Crystal & Symmetry & System & Functional & Remark & Result & measured \\
\hline
HfCr$_2$N$_3$ & I4/mmm & - & PET-OMat-S (machine-learned potential) & - & elastic constant C44 50.64 GPa; Poisson's ratio (Hill average) 0.288; longitudinal speed of sound in a polycrystal 6.087 km/s; transverse speed of sound in a polycrystal 3.321 km/s; elastic Debye temperature 511.1 K & - \\
trigonal Te & - & - & vdW-DF-cx & doubtful & elastic constant C44 45.51 GPa; Poisson's ratio (Hill average) 0.242; longitudinal speed of sound in a polycrystal 3.210 km/s; transverse speed of sound in a polycrystal 1.874 km/s; elastic Debye temperature 194.1 K & C44 31.3 GPa (single crystal, 295 K, sound velocity), Poisson's ratio 0.33 (hexagonal), longitudinal speed of sound 2610 m/s, transverse speed of sound 1.41 km/s (polycrystal, 98% dense, ultrasonic pulse-echo), Debye temperature 153 K (trigonal) \\
ScN & P6$_3$mc & using the InN cell parameters & PET-MAD-S 1.6 (machine-learned potential) & - & elastic constant C44 54.87 GPa; Poisson's ratio (Hill average) 0.290; longitudinal speed of sound in a polycrystal 7.199 km/s; transverse speed of sound in a polycrystal 3.918 km/s; elastic Debye temperature 521.3 K & unstrained ScN (Fm-3m): Debye temperature 721 K \\
CdZn$_4$SSe$_4$ & R3m & - & Stillinger-Weber (force field) & - & elastic constant C44 28.86 GPa; Poisson's ratio (Hill average) 0.300; longitudinal speed of sound in a polycrystal 4.557 km/s; transverse speed of sound in a polycrystal 2.434 km/s; elastic Debye temperature 284.1 K & - \\
Cu$_2$InAlS$_4$ & P-3m1 & - & SevenNet-l3i5 (machine-learned potential) & - & elastic constant C44 4.26 GPa; Poisson's ratio (Hill average) 0.388 & - \\
GdGa$_2$AlO$_6$ & R3 & - & MACE-MPA-0 (machine-learned potential) & - & elastic constant C44 59.41 GPa; Poisson's ratio (Hill average) 0.325; longitudinal speed of sound in a polycrystal 6.261 km/s; transverse speed of sound in a polycrystal 3.190 km/s; elastic Debye temperature 480.6 K & - \\
Mg$_2$TiGeO$_6$ & R3 & - & rigid-ion Morse (force field) & - & elastic constant C44 59.89 GPa; Poisson's ratio (Hill average) 0.292; longitudinal speed of sound in a polycrystal 8.190 km/s; transverse speed of sound in a polycrystal 4.437 km/s; elastic Debye temperature 678.8 K & - \\
Be$_2$TaVC$_2$ & P-6m2 & - & MACE-MPA-0 (machine-learned potential) & - & elastic constant C44 234.7 GPa; Poisson's ratio (Hill average) 0.211; longitudinal speed of sound in a polycrystal 8.110 km/s; transverse speed of sound in a polycrystal 4.910 km/s; elastic Debye temperature 792.2 K & - \\